Calculated properties

1. Al₂CS [#160]: PBE0 computed VBM–CBM gap 2.35 eV
2. hexagonal Rb₃Sb, uniaxially strained by -4.5% along [11̄00]: DFT-PBE (remark: doubtful: the gap is so narrow that the bands may be crossed or inverted) computed VBM–CBM gap 0.05 eV; vs lab value: Rb3Sb (cubic, Li3Bi type, Fm-3m): band gap = 1.0 eV (p-type)
3. ordered Sr₀.₅Ca₀.₅O [#166]: DFT-PBE computed VBM–CBM gap 3.41 eV
4. thortveitite-type In₂Si₂O₇: GW (G0W0@PBE) computed VBM–CBM gap 4.69 eV
5. ordered Ge₀.₁₂₅Sn₀.₈₇₅ [#215], uniaxially strained by -1.6% along [110]: DFT-PBEsol computed VBM–CBM gap 0.00 eV
6. hexagonal LaCl₃: DFT (r2SCAN) computed VBM–CBM gap 4.44 eV; vs lab value: band gap = 7.0 eV
7. PbZnTe₂ [#187]: rev-vdW-DF2 computed VBM–CBM gap 0.33 eV
8. SnMoTe₄ [#11], pressure: 4 GPa: DFT (LDA) computed VBM–CBM gap 0.00 eV
9. ordered Cs₀.₅Rb₀.₅ [#123], ε_biax = -2.4% in the (001) plane: optB86b-vdW (remark: doubtful: it relaxed to a cell whose proportions differ from the given one's by over 8%) computed VBM–CBM gap 0.00 eV
10. MnAu [Pm-3m], on the lattice of MnPd: PW91 computed VBM–CBM gap 0.00 eV; vs lab value: unstrained MnAu (phase not stated): band gap = 0 eV (metallic, no gap)
11. K₂Zn₆O₇ [#136], ε_biax = -1.6% in the (001) plane: DFT (r2SCAN) computed VBM–CBM gap 1.43 eV
12. ordered Nb₀.₂₅Ta₀.₇₅ [#65], same cell size and shape as NbW₃: DFT (LDA) computed VBM–CBM gap 0.00 eV
13. YGaP2 [P-4m2]: HSE06@PBE computed VBM–CBM gap 1.02 eV
14. rock-salt GaN [#225]: PBE0@PBE computed VBM–CBM gap 2.61 eV; vs lab value: GaN (hexagonal, P63mc): band gap = 3.4 eV
15. AgSrAsS₃ [#9]: HSE06@PBE computed VBM–CBM gap 2.99 eV
16. 2H-SnS₂ [#164]: GW (G0W0@PBE) computed VBM–CBM gap 1.98 eV; vs lab value: band gap = 2.2 eV (CdI2 type, berndtite)
17. InPb₄Te₅ [#139], -3% uniaxial deformation along [100], cell otherwise fixed: DFT (r2SCAN) computed VBM–CBM gap 0.00 eV
18. W₂Mo₅CrN₈ [#6]: DFT-PBEsol computed VBM–CBM gap 0.00 eV
19. MgZnF4 [P-421m], +1% biaxial strain in the (001) plane: DFT-PBE computed VBM–CBM gap 4.64 eV
20. ordered Na₀.₅Li₀.₅NbSe₃ [#155], pressure: 6 GPa: AM05 computed VBM–CBM gap 0.00 eV
21. wurtzite AlN [#186], uniaxially strained by +1.6% along [112̄0]: GW (G0W0@LDA) computed VBM–CBM gap 5.72 eV; vs lab value: unstrained AlN (wurtzite, P63mc): band gap = 6.2 eV (300 K, direct)
22. V2CoNiSi8 [R3m], +1% biaxial strain in the (0001) plane: rev-vdW-DF2 computed VBM–CBM gap 0.00 eV
23. rock-salt CaSe [#225]: PBE0@PBE computed VBM–CBM gap 3.77 eV; vs lab value: band gap = 3.85 eV (NaCl type, single crystal, 2 K, indirect, X conduction band to Gamma valence band)
24. WZ InP: hybrid DFT (HSE06) computed VBM–CBM gap 1.11 eV; vs lab value: InP (P63mc): band gap = 1.42 eV (nanostructure, 300 K, photoluminescence)
25. AlB₃N₄ [#44]: DFT (r2SCAN) computed VBM–CBM gap 3.54 eV
26. Ga₂B₂N₃As [#25], pressure: 2 GPa: PBE0 computed VBM–CBM gap 2.85 eV
27. TiTaNb₂Ru₄ [#38], pressure: 2 GPa: DFT-PBE computed VBM–CBM gap 0.00 eV
28. ordered AlP₀.₂As₀.₈ [#82]: DFT-PBE computed VBM–CBM gap 1.66 eV
29. Li₂O [#224]: GW (G0W0@PBE) computed VBM–CBM gap 4.46 eV; vs lab value: Li2O (Fm-3m): optical gap = 6.6 eV (optical absorption)
30. ordered Ga₀.₇₅Al₀.₂₅P₀.₅As₀.₅ [#6]: GLLB-SC computed VBM–CBM gap 1.97 eV
31. PbF2 [Fm-3m], -1.2% biaxial strain in the (001) plane: GW (G0W0@PBE) computed VBM–CBM gap 6.17 eV; vs lab value: unstrained PbF2 (cubic, Fm-3m): band gap = 5.0 eV
32. ordered Mg₀.₂₅Zn₀.₇₅O [#8], ε_biax = -4.5% in the (100) plane: DFT-PBE computed VBM–CBM gap 1.15 eV; vs lab value: Mg0.25Zn0.75O (alloy, P63mc): band gap = 3.83 eV (film, optical absorption)